First-principles data

Crystal, Space group, Case, Functional, Remark, Result, experiment
brannerite-type ZnV2O6, C2/m, "+2% uniaxial strain along [001], other dimensions held", vdW-DF-cx, -, calculated E_g (direct) 2.338 eV, "unstrained ZnV2O6 (C2/m): smallest direct gap = 2.6 eV (powder, diffuse reflectance)"
AgAlMg2Te4, "I-42m, #121", (100) in-plane biaxial strain of -0.5%, vdW-DF-cx, -, directional harmonic mean hole mass ⟨1/m_h*⟩⁻¹ 0.421 m₀, -
PbPd5Sb, "P4/mmm, #123", -, r2SCAN, -, ΔE_f -0.4 eV atom⁻¹, -
O3-type sodium cobalt oxide, -, uniaxial strain ∥ [1-100]: -1%, PBEsol, without LO-TO splitting, highest phonon wavenumber at q = 0 (without LO–TO splitting) 580 cm-1, "unstrained NaCoO2 (R-3m): highest zone-centre phonon = 586 cm⁻¹ (powder, Raman scattering)"
monoclinic zirconium dioxide, "P21/c, #14", uniaxial strain ∥ [001]: -1.5%, HSE06@PBE, -, calculated bandgap 5.6 eV, unstrained ZrO2 (P21/c): band gap = 5.5 eV
ordered PbSe0.5S0.5, "P4/mmm, #123", (001) in-plane biaxial strain of -1.5%, PBEsol, -, ΔE vs. the undeformed cell 6.273 meV/atom; avg. in-plane stress (+ = tension) -2.530 GPa, -
In2Ni3Se2 shandite, -, (0001) in-plane biaxial strain of +1%, PBEsol, -, mean atomic volume 17 Å^3/atom, -
InRu3Ta8, "P4/mmm, #123", -, r²SCAN+SOC, -, mean atomic volume 17 Å^3/atom, -
LiNa2S4Sb, "I-4, #82", "ordered, space group I-4, 33% unlike pairs", PBEsol, -, mass per unit volume 2.807 g cm⁻³; average nearest-neighbor distance 2.478 angstrom; lattice parameter a 6.789 angstrom; cell length c 23.33 angstrom, -
PtVGeSi, P4mm, on the lattice of PtNiGeSi, HSE06, -, electronic DOS in a window of about ±0.2 eV centered on the Fermi energy 0.495 states/eV per atom; average band velocity magnitude at E_F 3.953 10⁵ m/s, -
GaMnPt2, "Fm-3m, #225", -, PBEsol, -, total magnetic moment per atom 1.0 μ_B/atom, -
Pd6TaZn, "P-6m2, #187", -, r²SCAN+rVV10, -, ΔE_f -0.4 eV atom⁻¹, -
Cd3Se4TeZn2, "R3m, #160", -, PBEsol, -, lowest q = 0 optical phonon frequency ν_opt (minus sign if imaginary) 24.09 cm-1, -
Hg6Mg2S5Se3, "P3m1, #156", -, LDA, doubtful: it includes the strain energy of another functional's geometry, ΔE_f -0.5 eV atom⁻¹, -
Sn4Ti6Zr, "R-3m, #166", (0001) in-plane biaxial strain of -1%, r2SCAN, -, mean atomic volume 19 Å^3/atom, -
B2In3N4P, I-4m2, -, PBEsol, -, ΔE_f 0.0 eV atom⁻¹, -